Computed values

ferroelectric orthorhombic HfO2, +1.6% biaxial strain in the (010) plane
functional: PBEsol
remark: without LO-TO splitting
highest optical phonon frequency at Γ: 731 cm⁻¹
measured: unstrained HfO2 (P21/c): highest zone-centre phonon 773 cm⁻¹ (Raman scattering)

1T-Se2Ta in P-3m1, +2% biaxial strain in the (0001) plane, other dimensions held
functional: rev-vdW-DF2
remark: without LO-TO splitting
highest optical phonon frequency at Γ: 252 cm⁻¹

Sc2InBN4 in R-3m
functional: PBEsol
remark: without LO-TO splitting
highest optical phonon frequency at Γ: 719 cm⁻¹

Ge3Si in C2/m, +3% uniaxial strain along [001]
functional: GFN1-xTB (tight binding)
remark: without LO-TO splitting
highest optical phonon frequency at Γ: 408 cm⁻¹

O4SiTi in Ima2
functional: MACE-MPA-0 (machine-learned potential)
remark: without LO-TO splitting
highest optical phonon frequency at Γ: 1072 cm⁻¹

Ge9Sn in Cm
functional: PET-OMAD-S (machine-learned potential)
remark: without LO-TO splitting
highest optical phonon frequency at Γ: 276 cm⁻¹

YSeH in P-6m2
functional: PET-OMAD-S+D3(BJ) (machine-learned potential)
remark: without LO-TO splitting
highest optical phonon frequency at Γ: 1149 cm⁻¹

HfSe4Zr, atomically thin sheet
functional: PET-MAD-S 1.6 (machine-learned potential)
remark: without LO-TO splitting
highest optical phonon frequency at Γ: 245 cm⁻¹

wurtzite InN in P63mc, -1.5% uniaxial strain along [0001]
functional: LAK
remark: without LO-TO splitting
highest optical phonon frequency at Γ: 567 cm⁻¹
measured: InN (F-43m): highest zone-centre phonon 457 cm⁻¹ (film, Raman scattering)

AgGaSn in I4mm
functional: PET-OMat-S (machine-learned potential)
remark: without LO-TO splitting
highest optical phonon frequency at Γ: 120 cm⁻¹

CdI2-type HfSe2
functional: PET-OMat-S+D3(BJ) (machine-learned potential)
remark: without LO-TO splitting
highest optical phonon frequency at Γ: 221 cm⁻¹

PtTe2, atomically thin sheet
functional: PBE
remark: without LO-TO splitting
highest optical phonon frequency at Γ: 175 cm⁻¹